Q: What does GW (G0W0@r2SCAN) give for orthorhombic Nb3SbO8F4 [Pmm2]?
A: The calculated minimum vertical band gap is 3.774 eV.

Q: What does HSE06 give for PbSb2O6-type NiSb2O6 (under 1.5 GPa)?
A: The largest single-site spin moment (m_max) is 1.778 μ_B.
Measurements on NiSb2O6 (P42/mnm) at ambient pressure find an ordered moment of 1.6 μB (for Ni, 1.5 K, neutron powder diffraction).